Simulation summary

Ag7PdAl (Imm2)
functional: EAM (force field)
volume per atom: 16.7 A^3/atom

Li4AgCu (Amm2, #38)
functional: HSE06
volume per atom: 15.7 A^3/atom

V4Pd (Fmmm, #69)
functional: MEAM (force field)
volume per atom: 14.1 A^3/atom

Mg2Sc2Ti (Fmmm, #69)
functional: r²SCAN
volume per atom: 22.1 A^3/atom

WPt3CuAg (I4/mmm)
functional: PBEsol
volume per atom: 14.8 A^3/atom

Sc8AsP3Sb4 (I4/mmm, #139)
functional: MACE-MPA-0 (machine-learned potential)
volume per atom: 22.5 A^3/atom

Ca5Mg (P4/mmm, #123)
functional: r²SCAN
volume per atom: 39.3 A^3/atom

Y8Ag2Ga (C2/m, #12)
functional: r²SCAN
volume per atom: 28.0 A^3/atom

CeRh2B2C (I4/mmm, #139)
functional: r²SCAN
volume per atom: 12.5 A^3/atom
expt.: volume = 12.52 Å³/atom (diffraction)

Zr4PdPt3Ge4 (Pm, #6)
functional: r²SCAN
volume per atom: 17.1 A^3/atom

Ti2Rh3Cu (P-3m1, #164)
functional: r²SCAN
volume per atom: 13.9 A^3/atom

rutile SnO2 (P42/mnm)
functional: r²SCAN
volume per atom: 12.1 A^3/atom
expt.: volume = 11.92 Å³/atom (diffraction)

GaAl4N5 (Immm, #71)
functional: PBEsol
volume per atom: 8.5 A^3/atom

TaNb3O10 (Pm, #6)
functional: BLYP
volume per atom: 18.1 A^3/atom

NiSeO3 (Pnma, #62)
functional: PET-OMat-S (machine-learned potential)
remark: not the ground state
volume per atom: 11.4 A^3/atom

Ba2Cu2SO3 (Fmmm, #69)
functional: SevenNet-0 (machine-learned potential)
volume per atom: 17.8 A^3/atom

V2GaC (R-3m)
functional: PET-MAD-S 1.6 (machine-learned potential)
volume per atom: 11.9 A^3/atom

Pd7InGe2 (I4/mmm, #139)
functional: PET-OMAD-S (machine-learned potential)
volume per atom: 15.8 A^3/atom

NaOsO3 (Pnma)
functional: r²SCAN
volume per atom: 10.7 A^3/atom

MgCu3Ga2 (P63/mmc)
functional: PBEsol
volume per atom: 14.0 A^3/atom

Co2WSi2 (Fmmm, #69)
functional: r²SCAN
volume per atom: 12.1 A^3/atom

CdZn2S2Te (P3m1, #156)
functional: SevenNet-l3i5 (machine-learned potential)
volume per atom: 25.4 A^3/atom

Mn3PtNi4 (Cmmm, #65)
functional: r2SCAN+rVV10
volume per atom: 12.3 A^3/atom

Ba2SbAs (Cm, #8)
functional: r²SCAN
volume per atom: 37.1 A^3/atom